Computed values

HfGeO4 (C2/m), on the lattice of TiGeO4 | GW (G₀W₀@HSE06) | calculated smallest valence-to-conduction band gap at the same k-point 6.904 eV | optical transition energy (median) 13.43 eV
Pb3CdSe4 (Amm2) | evGW0@PBEsol | calculated smallest valence-to-conduction band gap at the same k-point 1.010 eV | optical transition energy (median) 3.187 eV
C10H10F4N2Pt (C2/m) | evGW0@r²SCAN | calculated smallest valence-to-conduction band gap at the same k-point 3.249 eV
ordered CdPbSe1.5Te0.5 (P3m1), on the lattice of Cd2Hg2Se3Te | DFT-HSE06 | calculated smallest valence-to-conduction band gap at the same k-point 2.051 eV | optical transition energy (median) 5.034 eV
BaMgBiF (P4/nmm) | DFT-PBEsol | calculated smallest valence-to-conduction band gap at the same k-point 0.974 eV; vs measured: band gap 0.9 eV (LaOAgS-type (1111) tetragonal, powder, diffuse reflectance)
Bi2Se2Te (Pm) | evGW0@r²SCAN | calculated smallest valence-to-conduction band gap at the same k-point 0.762 eV; vs measured: Bi2Se2Te (alloy, R-3m): band gap 0.25 eV (ARPES at 10-80 K)
LiTaO3 (Pnma) | rev-vdW-DF2 | calculated smallest valence-to-conduction band gap at the same k-point 2.578 eV; vs measured: LiTaO3 (R3c): smallest direct gap 4.9 eV (298 K)
Pb2ZnS2Se (Cmc21), on the lattice of Cd2ZnS2Se | r²SCANh | calculated smallest valence-to-conduction band gap at the same k-point 1.628 eV
KSrCO3F (P-6m2), -2% biaxial strain in the (0001) plane | WC | calculated smallest valence-to-conduction band gap at the same k-point 4.414 eV; vs measured: unstrained KSrCO3F (P-6m2): optical gap 6.36 eV (single crystal, UV transmission cut-off wavelength)
ordered Ag2Si0.5Ge0.5S3 (Cm), at 6 GPa | DFT-HSE06 | calculated smallest valence-to-conduction band gap at the same k-point 2.346 eV
La6WO12 (R-3) | GW (G₀W₀@r²SCAN) | calculated smallest valence-to-conduction band gap at the same k-point 5.036 eV
AlGaS3 (Pmm2) | DFT-HSE06 | calculated smallest valence-to-conduction band gap at the same k-point 2.870 eV | hole conductivity effective mass (directional harmonic mean) 1.027 m_0